BaSbAs in No. 156
functional: r2SCAN+D3(BJ)
volume: 32 Å³/atom

VW in No. 227, under biaxial strain of +0.75% in the (111) plane
functional: r2SCAN+SOC
volume: 15 Å³/atom

Bi4As2Se3 in No. 164, -1% [1-100] uniaxial strain
functional: SevenNet-l3i5+D3(BJ) (machine-learned potential)
volume: 27 Å³/atom

ordered Na1.25Li0.75S in No. 6
functional: MACE-MPA-0+D3(BJ) (machine-learned potential)
volume: 18 Å³/atom

CdMgSSe in No. 6
functional: r2SCAN+D3(BJ)
volume: 25 Å³/atom

PtSBr2 in No. 11, under biaxial strain of +2% in the (100) plane
functional: r2SCAN+rVV10
volume: 25 Å³/atom

TiMo in No. 139
functional: r2SCAN+SOC
volume: 16 Å³/atom

cubic cadmium sulfide in No. 216, -1.5% [111] uniaxial strain
functional: Stillinger-Weber (force field)
volume: 25 Å³/atom
measured: unstrained CdS (F-43m): volume = 24.81 Å³/atom (diffraction)

BaRuTe in No. 187
functional: r²SCAN
volume: 29 Å³/atom

Ag2HgPbTe4 in I-42m
functional: HSEsol
volume: 33 Å³/atom

Nb2TiMo in No. 12
functional: HSE06
volume: 17 Å³/atom

rock-salt SrS in Fm-3m
functional: LDA
volume: 26 Å³/atom
measured: volume = 27.26 Å³/atom (diffraction)

CaAlLaAg in No. 99
functional: HSE06
volume: 27 Å³/atom

PbSn2ZnS4 in Cm
functional: LDA
volume: 23 Å³/atom

Ti2RhPtZn2 in No. 187
functional: OFR2
volume: 14 Å³/atom

Mg2Cu3As in R-3m
functional: r²SCAN
volume: 15 Å³/atom